DFT results

crystal  space group  system  functional  remark  result  measured
free pair of neutral niobium and tin atoms  -  lab energies for Nb on stationary Sn, classical scattering off the repulsive wall of the lowest electronic state found  scalar-relativistic r2SCAN  not checked against measurements  Sn at 178 eV 470 eV Å²; Sn at 535 eV 881 eV Å²; Sn at 1783 eV 1640 eV Å²; Sn at 5348 eV 2650 eV Å²  -
transfer of one chlorine atom from ScCl3* to the surface, leaving ScCl2*, on Al/Sc-terminated Al3Sc(111) with Sc preadsorbed at an areal density of 10.3 nm⁻²  -  slab area 1.16 × 10⁻¹⁴ cm² per cell  rev-vdW-DF2  -  dTS(Sc-Cl), breaking bond 3.19 Å; TS imaginary mode frequency with a frozen slab (absolute value) 90 cm-1; Q_ads^TS (Bader, net) -1.58 e; change in forward activation energy on including zero-point energy -0.01 eV  -
hydrolysis of SiF3–OSiH3 (a cluster mimicking SiO2) at the Si–O bond promoted by HF(aq)  -  3 additional explicit H₂O, etchant at 1 mol L⁻¹, associative reaction path  r2SCAN-D4/SMD//B3LYP-D4  this method missed its lab check  Gibbs free energy of association of the separated reactants into the reactant complex at 25 °C 23.6 kJ/mol; Gibbs free energy change at 25 °C from the separated reactants to transition state 1 (Si-O bond-forming step) 35.7 kJ/mol; ΔG of the first intermediate (adduct) vs. separated reactants at 25 °C 8.6 kJ/mol; Gibbs free energy of TS2 (2 H transfers) relative to the separated reactants at 25 °C 15.6 kJ/mol; Gibbs free energy of the second intermediate (adduct) relative to the separated reactants at 25 °C 8.8 kJ/mol; relative Gibbs energy of intermediate 3 (adduct, 25 °C, separated reactants = 0) 29.3 kJ/mol  -
gaseous Si(tBu)Cl3⁻  -  doublet, anion of: (tert-butyl)trichlorosilane  ωB97X-D3(BJ)  -  widest angle at silicon between two Si–Cl bonds 152 deg  -
borophosphosilicate glass with three B and two P to 14 Si (modelled as Si28B6P4O75)  -  reaction B-O + NH3 → B-NH2 + H-O of one molecule with one B-O bond, at one 1.38 Å bond picked for a low transition state, with the attacked B bonded to 3 O, and the leaving O to 1 B and 1 P at an angle of 140° to the bond, with the molecule beside it, before it reacts  r2SCAN+rVV10  the glass is a bond-switching model  r(B_attacked–O_leaving) 1.46 Å; distance between the attacked B and the N of the molecule 1.66 Å; distance between the N of the molecule and the transferred H 1.02 Å; distance between the leaving-group oxygen and the transferring hydrogen 3.37 Å  -
aqueous cleavage of the Ti-N bond of Ti(OOH)(OH)2-NHTi(OH)3 (a cluster model of titanium nitride in peroxide) by HF  -  3 extra explicit H2O, [etchant] = 1 M, incoming ligand coordinates to the metal first  r2SCAN-D4/SMD//B3LYP-D4  this method missed its lab check; the metal has fewer neighbors than in many solids, so may react far more easily than its film; the metal may hold too few waters; ωB97M-V's barriers on metals are below measured ones; forms with a further bridge, which can be much lower, were left out  activation free energy at 25 °C (largest rise from the reactants or any earlier minimum) 33.1 kJ/mol; log10 of the Eyring rate constant per bond (s⁻¹) at 25 °C and 1 M etchant 7.0  -
AlAs  F-43m, #216  Li interstitial at a (110) APB, after in-plane rigid-body translation from the ideal configuration, in the +1 charge state  PBEsol on r2SCAN geometries  not checked against measurements  E_seg at the most favorable fault site, negative for attraction to the fault 0.063 eV; ΔE_seg (most favorable site near the fault, negative = segregation favored) -0.013 eV  -
acid dissociation C2H3O3⁻ ⇌ C2H2O3²⁻ + H⁺ in aqueous solution  -  ligand, in any protonation state: glycolate  r2SCAN-D4/SMD//B3LYP-D4 with 12 explicit outer waters  the method's mean absolute error on like measurements is 2.0 log units  pKa value at 25 °C 12.3  -
free pair of neutral niobium and cadmium atoms  -  unrestricted formalism, lowest electronic state obtained  scalar-relativistic Hartree-Fock  unlike r2SCAN's  number of excess majority-spin electrons at a distance of 0.3 Å 3; number of excess majority-spin electrons at a distance of 0.45 Å 5; number of excess majority-spin electrons at a distance of 0.6 Å 5; number of excess majority-spin electrons at a distance of 0.7 Å 5; number of excess majority-spin electrons at a distance of 0.9 Å 5; number of excess majority-spin electrons at a distance of 1 Å 5  -
(001)-oriented SrRuO3/P4mm-PbTiO3/SrRuO3 heterostructure with SrO-terminated electrodes under short-circuit boundary conditions  -  monodomain ferroelectric of 25 cation planes with TiO2 terminations, cubic-perovskite-type SrRuO3 epitaxially strained to it, atomically sharp interfaces  LDA on r2SCAN+rVV10 geometries  the same calculation in HSE06 missed its lab check; sensitive to spin; carriers spilled into the film in r2SCAN+rVV10, so barriers and fields reflect a pinned band edge, not the interface  Schottky barrier for electrons ΦBn (P away from the contact) 1.31 eV; electron barrier height for polarization directed toward the interface -0.31 eV; hole Schottky barrier height with polarization pointing away from the interface 0.24 eV; hole Schottky barrier height with polarization pointing toward the interface 1.87 eV  -
InGaZnO4  P2/m, #10  nitrogen–silicon defect pair (NO–SiGa), ordered cations, ground-state configuration in each charge state  DFT-r2SCAN  the supercell may bias an open shell's anisotropy; not checked against measurements  minimum principal component of the elastic dipole tensor, charge state +1, Fermi level at the valence band maximum (positive for expansion) -5.8 eV; median eigenvalue of Pij for q = +1 and EF = Ev (positive = lattice expansion) -3.2 eV; largest principal elastic dipole component, q = +1, Fermi level referenced to and set at the VBM (positive sign for lattice dilation) 4.5 eV  -
reaction CN* → C* + N* on Ru/Si-terminated CsCl-type RuSi(110)  -  -  optB88-vdW//rev-vdW-DF2  the same calculation in rev-vdW-DF2 missed its lab check  ETS − EIS, with the adsorbed reactant as initial state 2.23 eV  -
LuRu  Pm-3m, #221  -  DFT-r2SCAN  -  lattice parameter a 3.312 Å  a = 3.329 Å (diffraction)
gaseous SnFI2  -  name: fluorodiiodotin  r2SCAN-D4//ωB97X-D3(BJ)  not checked against measurements  vertical IP 8.79 eV; AIE 8.27 eV; adiabatic electron affinity Eea 3.82 eV  -
Pt_5 on clean tetragonal W2N(001) (β-Mo2N structure)  -  lowest-energy geometry found, no chemical reaction with the support  DFT-PBEsol  the same calculation in r2SCAN+rVV10 missed its lab check; rests on an intact structure that is metastable against reacting with the surface; the program warned about an electronic state; the surface is metastable, as it has a lower form  energy released per atom on forming the adsorbed cluster from free gas-phase atoms (positive if exothermic) 6.77 eV  -
free pair of neutral neon and titanium atoms  -  lowest state found, V(r)/(Z_1Z_2e²/4πε_0r)  scalar-relativistic r2SCAN  not checked against measurements  φ(r = 0.4 Å) 0.124; φ(r = 0.45 Å) 0.101; φ(r = 0.5 Å) 0.0814; φ(r = 0.6 Å) 0.0533  -